Calculated properties

[HSE06] ordered In0.5Al0.5Te in Cm, uniaxially strained by +3% along [100]: atomic volume = 32.9 Å³/atom
[CHGNet 0.3.0 (machine-learned potential)] cubic CsPbCl3 in Pm-3m: atomic volume = 37.9 Å³/atom [measured: volume 35.22 Å³/atom (diffraction)]
[PET-MAD-S 1.6 (machine-learned potential)] Zr4PbCdC2 in P-6m2 (remark: without LO-TO splitting): top zone-centre optical mode = 526 cm-1
[PET-OMAD-S (machine-learned potential)] SnLaCuAsP in Cm: atomic volume = 22.7 Å³/atom
[rMS-RPBEl] MgAg2ZrSe4 in I-4, (001)-plane biaxial strain: +3.6%, cell clamped out of plane: calculated band gap = 1.82 eV
[PBEsol] MnRh2Al4 in P4/mmm: formation enthalpy = -0.70 eV atom⁻¹
[HISS] C6H5BrN2 in P-1: calculated band gap = 3.45 eV
[BLYP] Ti3Rh2Cu2Al in Pmm2: calculated band gap = 0.00 eV